Calculated properties

crystal	space group	system	experimental value	functional	result
HfS₄Se₂Sn₂	P3̄m1	-	-	r2SCAN+D3(BJ)	density 5.440 g/cm³; mean distance to the nearest neighbour 2.594 Å; lattice constant a 3.699 Å; lattice constant c 18.08 Å; mean distance from the Sn site to its 6 nearest neighbours 2.629 Å
Mo₄N₄Nb	I4/m	-	-	r2SCAN	density 9.072 g/cm³; mean distance to the nearest neighbour 2.152 Å; lattice constant a 6.770 Å; lattice constant c 4.256 Å; mean distance from the Mo site to its 5 nearest neighbours 2.182 Å
BaYNaSe3	Cmcm	-	-	r2SCAN	density 4.759 g/cm³; mean distance to the nearest neighbour 2.809 Å; lattice constant a 4.394 Å; lattice constant b 14.25 Å; lattice constant c 10.84 Å; mean distance from the Na site to its 4 nearest neighbours 2.669 Å
Os6BSi2	P-62m	-	-	r2SCAN	density 17.61 g/cm³; mean distance to the nearest neighbour 2.356 Å; lattice constant a 6.879 Å; lattice constant c 2.780 Å; mean distance from the Os site to its first shell of neighbours 2.634 Å
AgCrF₅	Immm	spins alternating (110) planes	-	PBEsol	density 4.183 g/cm³; mean distance to the nearest neighbour 1.892 Å
Au₄CeGaZn	P4₂/mmc	-	-	PBEsol	density 13.74 g/cm³; mean distance to the nearest neighbour 2.753 Å; lattice constant a 6.946 Å; lattice constant c 5.327 Å
CoIrMgSn	F4̄3m	+1.5% biaxial strain in the (110) plane	-	PBEsol	density 10.87 g/cm³; mean distance to the nearest neighbour 2.666 Å; shortest distance from Ir to its first shell of neighbours 2.673 Å; longest distance from Ir to its first shell of neighbours 2.716 Å; strain normal to the (110) plane -1.252 %
Ag3SO4F	P-43m	-2.4% biaxial strain in the (001) plane	-	HSE06	density 5.721 g/cm³; mean distance to the nearest neighbour 1.909 Å; shortest distance from F to its first shell of neighbours 2.462 Å; longest distance from F to its first shell of neighbours 2.890 Å; strain normal to the (001) plane 4.044 %
As₂CaGe	I4̄2d	at 0.5 GPa	-	PBEsol	density 4.449 g/cm³; mean distance to the nearest neighbour 2.538 Å; mean distance from the Ca site to its 4 nearest neighbours 2.945 Å
HfNbPt₂Se₈	C2/m	-	-	r2SCAN+rVV10	density 7.869 g/cm³; mean distance to the nearest neighbour 2.566 Å; lattice constant a 24.31 Å; lattice constant b 3.659 Å; lattice constant c 6.356 Å; β of the conventional cell 105.1 °
Ba₂BiCa₂Hg₄Sb₃	Cm	-	-	PBEsol	density 8.061 g/cm³; mean distance to the nearest neighbour 3.095 Å; lattice constant a 17.99 Å; lattice constant b 4.794 Å; lattice constant c 9.473 Å; β of the conventional cell 119.2 °
Al₅GaN₆Zr₁₂	P6̄2m	-	-	r2SCAN	density 5.852 g/cm³; mean distance to the nearest neighbour 2.444 Å; lattice constant a 5.620 Å; lattice constant c 14.35 Å; mean distance from the Ga site to its 12 nearest neighbours 3.102 Å
Ag₃CuSe₂	Ibam	-	Ag1.5Cu0.5Se (alloy, fcc, Fm-3m): density 7.9 g/cm³ (573 K, X-ray diffraction)	r2SCAN	density 7.411 g/cm³; mean distance to the nearest neighbour 2.488 Å; lattice constant a 4.735 Å; lattice constant b 12.92 Å; lattice constant c 7.988 Å; shortest distance from Ag to another atom 2.551 Å
RbSe₂Yb	R3̄m	-	a = 4.137, c = 23.643 Å (single crystal, 200 K, single-crystal X-ray diffraction)	PBEsol	density 6.034 g/cm³; mean distance to the nearest neighbour 2.957 Å; lattice constant a 4.105 Å; lattice constant c 23.56 Å; mean distance from the Yb site to its 6 nearest neighbours 2.819 Å
Ge₄Pt₃Zr	Pm	-	-	r2SCAN	density 11.37 g/cm³; mean distance to the nearest neighbour 2.546 Å; lattice constant a 5.792 Å; lattice constant b 3.824 Å; lattice constant c 6.379 Å; β of the conventional cell 90.24 °
NbTi2S2Se4	P3m1	-	-	r2SCAN+D3(BJ)	density 4.847 g/cm³; mean distance to the nearest neighbour 2.531 Å; lattice constant a 3.424 Å; lattice constant c 19.19 Å; mean distance from the Nb site to its 6 nearest neighbours 2.495 Å